As measured, Rb2Sn2O3 (R-3m) has a volume of 23.07 Å³/atom (diffraction). We ran r2SCAN+rVV10 on Rb2Sn2O3 (space group R-3m) and found that its cell volume per atom is 23 Å³ per atom. When a neutral oxygen-site vacancy (V_O) in X2-Y2SiO5 (space group C2/c) is calculated with r²SCAN, the M_tot(with vacancy) − M_tot(pristine) is 0.00 μB. When sodium replacing cadmium (Na_Cd) in CdInPS (space group R3m) is calculated with the study of a defect (r2SCAN+rVV10, along one configuration coordinate), the Huang-Rhys factor of the defect is 22.1 and the room-temperature spectral width of the acceptor emission is 0.38 eV. When the (100) face of antiperovskite Mn3ZnN is calculated with RPBE, the nitrogen adsorption energy calculated with the RPBE functional is -0.51 eV. When the (011) surface of YSiSe3 (space group P21/c) is calculated with r2SCAN+rVV10, the ionization potential (IP) is 5.8 eV. When Pt9Ag17Hg (space group R3m) is calculated with r²SCAN, the incompressibility is 152 GPa. When Ba2TiVS6 (space group P-3m1) is calculated with r²SCAN, the formation energy per atom is -1.8 eV atom⁻¹. When the (100) face of V2Cr2C3 (space group C2/m) (slab: large) is calculated with RPBE, the adsorption energy of CO calculated with the RPBE functional is -1.913 eV. When the (111) face of LaAuZnP2 (space group Cm) is calculated with r²SCAN, the surface energy per unit area is 0.5 J m-2. We ran r²SCAN on PdAl2 (space group Fm-3m) and found that its incompressibility is 121 GPa. We ran vdW-DF3-opt2 on Ga2AlTe3 (space group C2/m) and found that its energy of exfoliation is 16.6 meV Å⁻², its single-layer E_vac − E_VBM (E_vac − EF for a metal) is 5.241 eV, its total magnetic moment per area of an isolated single layer is 0 μB per nm², its computed monolayer Eg,dir − Eg is 0.00 eV and its computed Eg(monolayer) − Eg(bulk) is 0.46 eV. We ran a search for surface states (r2SCAN) on CdBe2Se3 (space group Fdd2) (face: (1 0 0), atoms: as cut) and found that its computed portion of the bandgap spanned by surface states is 0.70 eV, its computed energy by which filled surface states extend into the bandgap is 0.00 eV and its computed extent of unoccupied surface states into the band gap is 0.70 eV.